Computed values

Ag2 O3 Si1 (P212121), +1.6% [010] uniaxial strain | MACE-MPA-0+D3(BJ) (machine-learned potential) | strain energy Es 0.327 meV/atom | axial stress under uniaxial loading (tensile positive) 0.475 GPa
Ga2 Mn2 Sm1 (I4/mmm) | r²SCAN (remark: not the ground state) | magnetic moment per atom 2.63 μB per atom
Cu5 Rh1 (C2/m) | PBEsol | D(E) averaged from about 0.2 eV below to about 0.2 eV above EF 0.515 states/eV per atom
Co2 Ni1 Si2 (P3m1) | r²SCAN | D(E) averaged from about 0.2 eV below to about 0.2 eV above EF 0.682 states/eV per atom | electron spin polarization in an energy window around EF -46.59 % | largest single-site spin moment (m_max) 1.984 μ_B
Co1 Ru3 Si5 W1 (P4mm), (001) in-plane biaxial strain of +1.2% | HSE06 | D(E) averaged from about 0.2 eV below to about 0.2 eV above EF 0.391 states/eV per atom | strain energy Es 5.892 meV/atom | half-trace of the in-plane stress tensor (compression negative) 6.060 GPa
As1 Bi1 Sb2 Sc4 (P2/m) | PBEsol | cell length a 7.015 Å | lattice parameter b 4.045 Å | c-axis length 7.060 Å | ρ 6.211 g cm⁻³ | average nearest-neighbour interatomic distance 2.825 Å | angle between the a and c axes of the conventional cell 109.3 °
Ag1 Cu3 O4 (Cmmm) | r²SCAN | D(E) averaged from about 0.4 eV below to about 0.4 eV above EF 0.546 states/eV per atom | relative energy vs. Fmmm ordering 30.91 meV/atom
Ga1 H5 Sn1 (Immm) | r²SCAN | ρ 3.875 g cm⁻³ | average nearest-neighbour interatomic distance 1.811 Å | cell length a 3.579 Å | lattice parameter b 6.184 Å | c-axis length 7.492 Å | average distance from the H site to the atoms in its nearest-neighbour shell 1.787 Å
Se4 V1 Zr1 (P2/m) | SCAN | theoretical band gap 0.00 eV
As1 Ge1 Ru2 Sr1 (Fmm2), Fmm2 ordered phase | LDA (remark: doubtful: it includes the strain energy of another functional's geometry) | relative energy vs. I4mm ordering 0.879 meV/atom
K3 Na1 Nb4 O12 (Im-3m), (111) in-plane biaxial strain of -1.2% | r²SCAN (remark: doubtful: the result may have an error that comes from the set-up or the analysis) | harmonic mean of the directional hole effective masses 1.505 m_0
Zr3AlO (Cmcm) | r²SCAN | longest Al bond length in the first coordination shell 2.928 Å
Al3 Ba2 Cd4 Mg1 (P-4m2) | WC | D(E) averaged from about 0.2 eV below to about 0.2 eV above EF 0.615 states/eV per atom
Br4 O1 W1 (I4), (001) in-plane biaxial strain of -2.25% | LDA (remark: doubtful) | strain energy Es 4.268 meV/atom | half-trace of the in-plane stress tensor (compression negative) -1.273 GPa
BaCu2O2 (I41/amd), -3% biaxial strain in the (110) plane | r²SCAN | atomic volume 16.2 Å³/atom; vs experiment: unstrained BaCu2O2 (I41/amd): volume = 16.48 Å³/atom (diffraction)
B4 Cr2 In1 Mo1 (Pmmm) | PBEsol | ΔHf -0.31 eV per atom
Cd1 Hg1 O1 Te1 (P-4), (001) in-plane biaxial strain of -0.75% | r²SCAN | out-of-plane strain ε⊥ for the (001) orientation 1.183 %
Ni2B (I4/mcm), -0.5% uniaxial strain along [001] | HSE06 | theoretical band gap 0.00 eV; vs experiment: unstrained Ni2B (I4/mcm): band gap = 0 eV (metallic, no gap)
Cu4 Ni1 S5 (I-4) | r²SCAN (remark: doubtful) | average nearest-neighbor distance at the 4-coordinate Ni site 2.152 Å
C16H16N2S4 (P-1), at a pressure of 4 GPa | rVV10 | atomic volume 8.9 Å³/atom
Ag1 Au2 Sn6 (C2/m) | SevenNet-l3i5 (machine-learned potential) | frequency of the lowest Γ-point optical mode (negative values denote imaginary frequencies) 13.43 cm-1
Cr1 N1 (I4/mmm) | BEEF-vdW | magnetic moment per atom 0.00 μB per atom
B6P5As (Cm), +3.38% shear strain between [001] and [010] | GFN1-xTB (tight binding) | electron band mass 0.49 m_0
Cs1 O5 Rb1 Sb2 (P1) | PBEsol | ρ 4.902 g cm⁻³ | average nearest-neighbour interatomic distance 2.159 Å | cell length a 5.560 Å | lattice parameter b 6.257 Å | c-axis length 6.488 Å | average nearest-neighbor distance at the 5-coordinate Sb site 2.131 Å
VNi5Cu2 (I4/mmm) | HSE06 (remark: doubtful: it includes the strain energy of another functional's geometry) | ΔHf -0.01 eV per atom
Hf1 Ir2 Sc1 (Fm-3m) | r²SCAN (remark: doubtful: the cell is unstable against strain in DFT) | single-crystal elastic constant C11 134.0 GPa | single-crystal elastic constant C12 228.4 GPa | single-crystal elastic constant C44 82.27 GPa
Ni, +0.75% [111] uniaxial strain | PBEsol | D(E) averaged from about 0.2 eV below to about 0.2 eV above EF 1.690 states/eV per atom | Fermi velocity averaged over the Fermi surface 2.789 10⁵ m/s | electron spin polarization in an energy window around EF -80.06 % | largest single-site spin moment (m_max) 0.607 μ_B | strain energy Es 0.601 meV/atom | axial stress under uniaxial loading (tensile positive) 2.602 GPa; vs experiment: unstrained Ni (Fm-3m): ordered moment = 0.62 μB (for Ni, neutron scattering)
Ru6PtPd (Fm-3m) | LDA | atomic volume 13.3 Å³/atom
C22H18N4O6S2 (P21/c), +0.5% [100] uniaxial strain | r2SCAN+D3(BJ) | theoretical minimum direct energy gap 1.590 eV
Al2 As1 P1 (P4/mmm) | vdW-DF3-opt2 | atomic volume 17.4 Å³/atom
Fe3 Ni2 Pd2 Pt1 (Amm2), (010) in-plane biaxial strain of -0.5% | EAM (force field) | atomic volume 12.6 Å³/atom
AgPAsN (C2), C2 order with 50% unlike pairs | r²SCAN (remark: doubtful: the cells may differ in a second way, such as a distortion that only some of them made, so their differences needn't come from the stated change) | D(E) averaged from about 0.4 eV below to about 0.4 eV above EF 0.227 states/eV per atom | relative energy vs. I212121 ordering 108.4 meV/atom